Relaxed structures from a DFT study of SiGe (F-43m) with V on 3.12% of the Ge sites (7.3×10²⁰ cm⁻³); ordered alloy, periodic array of neutral dopants, at the undoped r2SCAN lattice

They can include metastable forms, forms that only their symmetry keeps from distorting, and reference structures, such as a clean host or a free molecule. Many lattices were held, and may come from another functional.

A doped cell (31 Ge, 32 Si and 1 V atoms, net moment 2.2 μB), relaxed in r2SCAN on the undoped crystal's lattice:
64
Lattice="11.0936 0 0 0 11.0936 0 0 0 11.0936" pbc="T T T"
V 0.003 0.001 0.001
Ge 5.551 0.006 0.004
Ge 2.783 2.784 0.011
Ge 0.003 5.552 0.005
Ge 5.553 5.551 0.004
Ge 8.315 8.316 0.009
Si 1.409 1.408 1.408
Si 6.942 1.391 1.39
Si 4.17 4.169 1.385
Si 9.709 4.158 1.388
Si 1.391 6.942 1.389
Si 6.931 6.931 1.387
Si 4.16 9.709 1.387
Si 9.69 9.688 1.408
Ge 2.784 0.01 2.782
Ge 0.012 2.783 2.782
Ge 5.548 2.772 2.773
Ge 2.773 5.548 2.772
Ge 8.324 5.548 2.774
Ge 5.548 8.324 2.773
Ge 11.085 8.313 2.784
Ge 8.316 11.084 2.782
Si 4.17 1.384 4.169
Si 9.709 1.388 4.157
Si 1.386 4.168 4.168
Si 6.934 4.161 4.162
Si 4.161 6.934 4.161
Si 9.712 6.926 4.17
Si 1.388 9.708 4.157
Si 6.928 9.711 4.169
Ge 0.001 0.001 5.548
Ge 2.772 2.771 5.548
Ge 8.324 2.773 5.547
Ge 2.774 8.324 5.547
Ge 8.323 8.322 5.548
Ge 5.553 0.004 5.55
Ge 0.006 5.55 5.551
Ge 5.546 5.546 5.553
Si 1.388 1.387 6.94
Si 6.931 1.387 6.93
Si 4.158 4.157 6.937
Si 9.712 4.169 6.926
Si 1.389 6.929 6.929
Si 6.936 6.936 6.937
Si 4.17 9.711 6.926
Si 9.708 9.707 6.938
Ge 8.316 0.01 8.315
Ge 5.548 2.772 8.325
Ge 11.085 2.783 8.314
Ge 2.773 5.547 8.325
Ge 8.324 5.547 8.323
Ge 0.012 8.314 8.314
Ge 5.548 8.324 8.324
Ge 2.784 11.084 8.313
Si 4.157 1.388 9.709
Si 9.689 1.408 9.689
Si 1.387 4.158 9.71
Si 6.928 4.169 9.71
Si 4.17 6.926 9.711
Si 9.709 6.939 9.708
Si 1.409 9.688 9.687
Si 6.938 9.71 9.709
Ge 8.315 2.784 11.084
Ge 2.785 8.314 11.084
